Computed values

Crystal	Space group	System	Functional	Remark	Volume [Å³ per atom]	observed
LiRuAs2O6	R3, #146	-	SevenNet-l3i5 (machine-learned potential)	not the ground state; doubtful	14.7	-
lithium nitridoborate	P4_2/mnm, #136	at 5 GPa	PBEsol	-	8.6	Li3BN2 (P42/mnm) at ambient pressure: volume = 9.45 Å³/atom (diffraction)
Cd3HgSSe3	Amm2	-	HSE06	-	28.2	-
Ti3Ru2Ir	P4/mmm, #123	-	r2SCAN+SOC	-	14.5	-